First-principles data

compound; space group; case; theory; volume per atom [Å^3/atom]; experimental value
Mg4KSb3; R-3m; (0001) biaxial strain, ε = +2%; DFT-PBEsol; 30.7; -
Zn2SnMg2O5; R3m; -; DFT-r2SCAN; 12.8; -
Al5Ru3; Amm2; -; MACE-MPA-0 (machine-learned potential); 14.4; -
V3S2Se3Te; Cm; -; rVV10; 20.8; -
CsKBe2Br6; Cm; +1.5% biaxial strain in the (100) plane; mBEEF; 34.4; -
Si2CGe; Pmn21; +2.4% uniaxial strain along [010]; DFT-PBEsol; 14.6; -
Nb6CN2; P312; -; DFT (LDA); 13.2; -
IrGaGe; F-43m; -; DFT-PBEsol; 17.0; -
Ta2WMo; Fm-3m; -; DFT-HSE06; 16.6; -
Cs2GeF2Cl4; I4/mmm; at p = 1 GPa; PET-MAD-S 1.6+D3(BJ) (machine-learned potential); 25.7; -
GaZr3Hf2; P4/mmm; -; DFT-r2SCAN; 21.7; -
Ti4Al3; P6/mmm; -; HISS; 15.9; -
BaPt2Zn4; I4/mmm; -; HSE03; 17.8; -
Pb2GeSiS8; C2/m; -; r2SCAN+rVV10; 21.7; -
AlGa5In2N8; P3m1; -; MS0; 12.3; -
Ga2BaPo4; I422; -; DFT-HSE06; 38.1; -
AlMnIr2; P4/mmm; -; DFT-PBEsol; 13.5; -
MoPt; P4/mmm; -; vdW-DF2; 16.7; -
hexagonal CrSi2; -; (0001) biaxial strain, ε = -1.5%; DFT-PBEsol; 11.3; unstrained CrSi2 (P6422): volume = 12.02 Å³/atom (diffraction)
SrMgZnAl2; I-4m2; -; DFT-r2SCAN; 23.2; -
Cu2AlBSe4; I-4; -; PET-OMAD-S (machine-learned potential); 18.9; -
CsHSe; P-1; -; WC; 32.4; -
Hg2Cd3Se5; R3m; (10-10) biaxial strain, ε = -0.5%; Stillinger-Weber (force field); 27.7; -
CaSeO4; I41/amd; -; DFT-PBEsol; 13.7; -